Calculated properties

[MS-B86bl] tetragonal Ta4W2TiAl (P4/mmm), superlattice with a 2 + 2 repeat: density of states within about 0.4 eV of the Fermi level = 0.927 states/eV per atom
[DFT (r2SCAN)] orthorhombic Nb2Al3Pt3 (Pmmn), superlattice with a 2 + 2 repeat: density of states within about 0.4 eV of the Fermi level = 0.607 states/eV per atom
[DFT (r2SCAN)] hexagonal YAgGe (P63/mmc): density of states within about 0.4 eV of the Fermi level = 0.302 states/eV per atom
[PBEsol+SOC] tetragonal USbTe (P4/nmm): density of states within about 0.4 eV of the Fermi level = 1.906 states/eV per atom, largest spin moment on one atom = 1.942 μB, largest orbital moment on one atom, in size = 2.673 μB [experiment: ordered moment 1.93 μB (tetragonal P4/nmm, single crystal, for U, magnetization)]
[HISS] rhombohedral Ca2La2Zn2Al (R3m), superlattice with a 4 + 4 repeat: density of states within about 0.4 eV of the Fermi level = 0.693 states/eV per atom
[DFT (r2SCAN)] hexagonal MoP (P63/mmc): density of states within about 0.4 eV of the Fermi level = 0.399 states/eV per atom
[DFT (r2SCAN)] Co4Ni4N (Pmm2), 2 + 2 superlattice: density of states within about 0.4 eV of the Fermi level = 0.968 states/eV per atom, spin polarisation near the Fermi level = -67.64 %, largest spin moment on one atom = 2.046 μB
[DFT (r2SCAN)] orthorhombic AlInB4 (Pmma), superlattice with a 2 + 2 repeat: density of states within about 0.4 eV of the Fermi level = 0.152 states/eV per atom, shear modulus (Hill average) = 70.22 GPa, Young's modulus (Hill average) = 184.0 GPa, Poisson's ratio (Hill average) = 0.310, longitudinal speed of sound in a polycrystal = 7.086 km/s, transverse speed of sound in a polycrystal = 3.715 km/s
[hybrid DFT (HSE06)] tetragonal Mn2AlGa (P4/mmm): density of states within about 0.4 eV of the Fermi level = 0.403 states/eV per atom, spin polarisation near the Fermi level = -41.15 %, largest spin moment on one atom = 3.544 μB
[WC] tetragonal ZrCuSiP (P4/nmm): density of states within about 0.4 eV of the Fermi level = 0.196 states/eV per atom
[DFT (r2SCAN)] tetragonal MnCu4ZnAl2 (P4/mmm): density of states within about 0.4 eV of the Fermi level = 0.322 states/eV per atom, spin polarisation near the Fermi level = -21.03 %, largest spin moment on one atom = 3.592 μB
[PBEsol+SOC] tetragonal CaCoSn (P4/nmm): density of states within about 0.4 eV of the Fermi level = 0.819 states/eV per atom, largest spin moment on one atom = 0.579 μB, largest orbital moment on one atom, in size = 0.039 μB